| compound | space group | system | theory | remark | result | measured |
|---|---|---|---|---|---|---|
| Ga3SbSe2Br2 | Imm2 | - | r²SCAN+rVV10 | - | calculated minimum vertical gap between the valence and conduction bands 1.25 eV | - |
| Hg₂KTl₂ | I4/mmm | - | isotropic Eliashberg theory in PBEsol | - | superconducting T_c within the isotropic approximation to Eliashberg theory 3.6 K | - |
| delta′-Al₃Li | Pm3̄m | - | DFT (PBEsol) | - | average linear CTE at 300 K from full quasi-harmonic PBEsol calculations 20.5 ppm/K; proportion of the expansion from γ > 0 modes offset by γ < 0 modes at 300 K in PBEsol 0.0 %; squared average CLTE at 300 K multiplied by the bulk modulus at 0 K (DFT-PBEsol) 22.9 J/(m³ K²) | - |
| Ti₅AlC₃H | P3m1 | - | r²SCAN+rVV10 | - | formation energy from the elements -0.86 eV atom⁻¹ | - |
| Na₃NbO₄ | I4̄2m | - | DFT (r2SCAN) | - | static dielectric constant 4.8 | - |
| IrLi₂Pd | R3̄m | - | DFT (r2SCAN) | - | phonon-limited electrical resistivity at 300 K in the lowest-resistivity direction 5.63 micro-ohm cm; ρ_max/ρ_min over crystal directions 54.13; electrical resistivity due to phonon scattering at 77 K, calculated with Ziman's formula and the r2SCAN functional 1.52 micro-ohm cm; phonon-limited temperature coefficient of resistivity α (r2SCAN, 300 K) 0.355 % per K; Drude mean free time of electrons at 300 K from the r2SCAN functional 14.4 fs; plasma energy ħω_p (r2SCAN) 6.38 eV | - |
| CaLa₂O₆Sn | P2₁/c | - | DD-r²SCANH with spin-orbit coupling | - | calculated energy band gap 6.94 eV | - |
| Cs2CdP2O7 | C2/c | - | DFT (r2SCAN) | - | theoretical density 4.85 g cm⁻³; energy relative to the most stable decomposition products 33 meV/atom; cohesion energy 4.72 eV atom⁻¹ | - |
| O₂Te | P2₁2₁2₁ | NM calculation | r²SCAN+rVV10 | - | atomic volume 15.1 Å3/atom | O2Te (P212121): volume 15.23 Å³/atom (diffraction) |
| AgLi₂Sn₂ | I4₁/amd | - | DFT (PBEsol) | - | atomic volume 20.5 Å3/atom | - |
| HgS₃Zn₂ | Imm2 | - | r²SCAN+rVV10 | - | atomic volume 21.2 Å3/atom | - |
| ζ-Nb₂O₅ | - | - | hybrid DFT (HSE06) | - | static dielectric constant 34.9 | Nb2O5 (amorphous): static permittivity 41.4 (ac value) |
| CaF₆Zr | P4₂/m | - | DFT (PBEsol) | - | theoretical density 3.97 g cm⁻³ | - |
| INa | P6₃/mmc | - | DFT (r2SCAN) | - | ε_elec from r2SCAN 2.70 | INa (Fm-3m): electronic permittivity 3.01 (293 K) |
| B₄CaRu | Cmmm | - | DFT (r2SCAN) | - | atomic volume 10.1 Å3/atom | - |
| BLa₂Sn₃Th₃ | P6₃/mcm | - | r²SCAN+rVV10 | the magnetic order is undecided | total magnetic moment per atom 0.08 Bohr magnetons per atom | - |
| Mg3In | I4/mmm | - | DFT (r2SCAN) | - | atomic volume 22.4 Å3/atom | - |
| MgO₄TiZn | Imma | - | DFT (r2SCAN) | - | CBM effective mass 1.10 m_e | - |
| FH₁₅Mg₈ | Cm | - | hybrid DFT (HSE06) | - | static dielectric constant 4.8 | - |
| IrAsSe | P213 | - | hybrid DFT (HSE06) | - | calculated minimum vertical gap between the valence and conduction bands 2.53 eV | - |
| Br₃CuI₂Mg₂ | P2₁/m | - | DFT (r2SCAN) | - | total magnetic moment per atom 0.00 Bohr magnetons per atom | - |
| F₆GeHg₂ | P1̄ | - | DFT (r2SCAN) | - | total magnetic moment per atom 0.00 Bohr magnetons per atom | - |
| Ca2BCF3 | Pcca | - | r²SCAN+rVV10 | - | theoretical density 3.10 g cm⁻³; energy relative to the most stable decomposition products 7 meV/atom; cohesion energy 5.92 eV atom⁻¹ | - |
| BaPbBiTaO6 | R3 | - | DFT (r2SCAN) | - | atomic volume 15.7 Å3/atom | - |
| InS | R3̄m | - | DFT (r2SCAN) | - | atomic volume 23.8 Å3/atom | InS (Pnnm): volume 23.29 Å³/atom (diffraction) |
| Au₂GeS₃ | Cmc2₁ | - | DFT (r2SCAN) | - | electronic dielectric constant 6.59; frequency of the lowest Γ-point optical mode 20 cm^-1; maximum zone-center phonon frequency with LO-TO splitting 415 cm^-1; 1/ε_∞ − 1/ε_0 0.0282 | - |
| RbBF4 | F-43m | - | DFT (r2SCAN) | - | atomic volume 16.6 Å3/atom | RbBF4 (Pnma): volume 15.61 Å³/atom (diffraction) |
| Cs2TaReTe6 | P-3m1 | - | a learned potential, on a structure that the potential relaxed and DFT didn't | - | volume after relaxation with a machine-learning interatomic potential instead of DFT 33.56 Å3/atom; energy of formation ΔE_f from a machine-learned interatomic potential at the geometry optimized with that potential rather than DFT -0.494 eV atom⁻¹; MLIP energy above competing phases (MLIP-relaxed structure, no DFT relaxation) 148 meV/atom | - |
| GaNb₈Ti | R3m | - | DFT (r2SCAN) | - | atomic volume 17.6 Å3/atom | - |
| Co₂Nb₃Tc | Fmm2 | - | DFT (PBEsol) | - | ω_ln 17.8 meV; London magnetic penetration depth of the defect-free crystal 76 nm; ξ_0 (clean limit) 34 nm; superconducting gap variation over the Fermi surface 33 %; λ⟨ω²⟩ 301 meV²; defect-free depairing current density j_dp 51 MA/cm² | - |
| F₅H₄NO₂ | C2 | - | the Bethe-Salpeter equation for an X-ray absorption spectrum (on r²SCAN's bands) | - | BSE absorption cross-section at the first N K-edge peak 14.814 Mb | - |
| Au₃K₂Pb | Pmma | - | DFT (LDA) | - | total magnetic moment per atom 0.00 Bohr magnetons per atom | - |